With MACE-MPA-0 (machine-learned potential), we obtain for KYS₂ (R3̄m) ([11̄00] axis strained uniaxially by -1.5%) a volume of 26.1 Å³ per atom. Measurements on unstrained KYS2 (R-3m) find a volume of 25.54 Å³/atom (293 K, diffraction).
With SevenNet-l3i5 (machine-learned potential), we obtain for normal spinel Mg₂SnO₄ a volume of 11.6 Å³ per atom.
With PBE, we obtain for ordered W₀.₅Mo₀.₅ (R3̄m) (P = 6 GPa) a volume of 16.0 Å³ per atom.
Calculations on YAlN₂ (R3̄m) with r2SCAN yield a volume of 11.4 Å³ per atom.
Calculations on Co4GeSi3 (R3) (+0.75% biaxial strain in the (0001) plane) with PBEsol yield a volume of 11.0 Å³ per atom.
With PBEsol, we obtain for SiCO4 (P21) a volume of 9.9 Å³ per atom.
With r2SCAN, we obtain for Bi2RuVO6 (P4/mmm) (remark: doubtful) a volume of 12.0 Å³ per atom.
With PW91, we obtain for ordered Ca₀.₅Sr₀.₅F₂ (R3̄m) a volume of 15.3 Å³ per atom.
Calculations on CsCu₂Cl₃ (Cmcm) with AM05 (remark: doubtful: it relaxed to a cell whose proportions differ from the given one's by over 8%) yield a volume of 25.9 Å³ per atom. When it is measured, the volume is 26.35 Å³/atom (diffraction).
With PET-MAD-S 1.6 (machine-learned potential), we obtain for Pt3Se4Te2 (C2/m) (at 1 GPa) a volume of 23.0 Å³ per atom.
With PET-OMat-S (machine-learned potential), we obtain for LuGaPAs (Pmm2) (-1.6% isotropic strain within the (010) plane) a volume of 26.1 Å³ per atom.
Calculations on AgCrZrSe₄ (P2/m) with PBEsol yield a volume of 22.5 Å³ per atom.